Simulation summary

InGaN2 (P-4m2) / HSE06@PBE / theoretical minimum direct band gap: 1.343 eV [lab value: In0.5Ga0.5N (alloy, wurtzite, P63mc): band gap 1.75 eV (film, 295 K, optical absorption)]
HgZnS2 (P3m1), +1% biaxial strain in the (11-20) plane / PBEsol / hole conductivity effective mass (directional harmonic mean): 0.150 m₀ / total energy per atom referenced to zero strain: 1.374 meV/atom / average in-plane normal stress (+ tensile, − compressive): 1.060 GPa
Mo (Im-3m) / LDA / bulk modulus B_0: 302 GPa [lab value: bulk modulus 261.2 GPa]
Y2ScInN4 (R3m), +1.2% biaxial strain in the (11-20) plane / PBEsol / lattice strain Δd/d_0 of the (11-20) planes: -0.681 %
MgCr2O4 (Cmc21) / PBE / largest local spin magnetic moment μ_spin: 2.290 Bohr magnetons [lab value: MgCr2O4 (phase not stated): ordered moment 2.63 μB (for Cr, 4.2 K)]
GaB5P6 (P31m) / PET-OMat-S (machine-learned potential) / elastic constant C44: 100.6 GPa
Pt3Zn3Sn2 (Pmm2), -2% uniaxial strain along [100] / MACE-MPA-0 (machine-learned potential) / total energy per atom referenced to zero strain: 0.688 meV/atom / σ (uniaxial, tension positive): -0.615 GPa
Al2NP (P-6m2), at 6 GPa / PBE+D3(BJ) / mean atomic volume: 14.8 A^3/atom
Li3Cd (Fm-3m) / revPBE+D3(BJ) / elastic constant C44: 24.29 GPa / Poisson's ratio ν_H in the Hill approximation: 0.326
Zn5S3Se2 (Cm), +2% uniaxial strain along [001] / r2SCAN / average electron effective mass: 0.16 m₀
ScGaN2 (P4/mmm) / LDA / G_H: 150.8 GPa / VRH-averaged elastic modulus E: 369.3 GPa / elastic constant C11: 457.4 GPa / elastic constant C12: 82.15 GPa / elastic constant C13: 140.8 GPa / elastic constant C33: 371.5 GPa
In2PAs (P-4m2), +2% uniaxial strain along [001], other dimensions held / PBEsol / total energy per atom referenced to zero strain: 2.401 meV/atom / σ (uniaxial, tension positive): 1.621 GPa
Hg2ZnTe3 (Imm2), -0.75% biaxial strain in the (010) plane / LDA / a: 4.405 angstrom / unit-cell edge length b: 13.40 angstrom / lattice parameter c: 6.251 angstrom / mass per unit volume: 7.643 g/cm^3 / nearest-neighbor distance averaged over all atoms: 2.655 angstrom / shortest Zn nearest-neighbour distance: 2.591 angstrom
Sn3GeSi (R3m) / vdW-DF-cx / mean atomic volume: 30.0 A^3/atom
WMo (Cmmm), +4.5% biaxial strain in the (010) plane / LDA / lowest optical phonon frequency at Γ (imaginary shown as negative): 100.2 cm-1
Al3B5C (Amm2) / rSCAN / electronic DOS in a window of about ±0.2 eV centered on the Fermi energy: 0.165 states/eV per atom
KBiTe2 (R-3m), +1.6% biaxial strain in the (0001) plane / PBE (remark: doubtful) / static dielectric constant κ: 38.0
ScGe2SbTe5 (P3m1) / LDA / mean atomic volume: 27.2 A^3/atom
Pt2Pd2GeSi3 (Pm), at 5 GPa / PET-OMat-S (machine-learned potential) / mean atomic volume: 15.1 A^3/atom
InGaSe2 (P63mc) / PBE+D3(BJ) / elastic constant C13: 11.14 GPa / elastic constant C33: 38.28 GPa / elastic constant C44: 8.96 GPa / Poisson's ratio ν_H in the Hill approximation: 0.262
LaErPAs (R3m) / SevenNet-0 (machine-learned potential) / ΔE_f: -1.56 eV per atom
greenockite (CdS), -2.4% uniaxial strain along [11-20] / WC / mean atomic volume: 24.4 A^3/atom [lab value: unstrained CdS (P63mc): volume 25.12 Å³/atom (diffraction)]
VAlO3 (R3c), no spin / PBE+U / electronic DOS in a window of about ±0.2 eV centered on the Fermi energy: 1.106 states/eV per atom / total energy referenced to the ferromagnetically initialised calculation: 2140 meV per V atom
Na4PtO4 (I4/m) / PBEsol (remark: doubtful: it includes the strain energy of another functional's geometry) / ΔE_f: -1.17 eV per atom
θ-CuGa2 (P4/mmm), +4.5% biaxial strain in the (001) plane / PBE+D3(BJ) / mean atomic volume: 16.1 A^3/atom [lab value: unstrained CuGa2 (P4/mmm): volume 15.59 Å³/atom (diffraction)]
alpha-NaAlO2, -0.5% uniaxial strain along [1-100] / PBE / static dielectric constant κ: 8.8
Ba3HfTi2O9 (Pmm2), -1.6% uniaxial strain along [010] / r2SCAN / maximum first-shell O–neighbour separation r_max: 2.092 angstrom / mean ε_trans: 0.499 %
ZnS (P63mc), on the lattice of ZnSe / PBE0@PBE / theoretical electronic band gap: 3.41 eV [lab value: unstrained ZnS (2H, P63mc): band gap 3.91 eV (2 K, gap at Gamma)]
GeSiAs2O (Cc), -3.6% biaxial strain in the (100) plane, other dimensions held / LDA / average electron effective mass: 0.28 m₀
Pb5CdTe6 (C2/m), +3% uniaxial strain along [010] / PBE / total energy per atom referenced to zero strain: 4.004 meV/atom / σ (uniaxial, tension positive): 1.236 GPa
FePdPt2 (Pmmm), +2.25% shear strain between [010] and [100] / MACE-MPA-0 (machine-learned potential) / total energy per atom referenced to zero strain: 2.693 meV/atom / shear stress component: 2.573 GPa
NaCl-type HfC / PBE / electronic DOS in a window of about ±0.2 eV centered on the Fermi energy: 0.138 states/eV per atom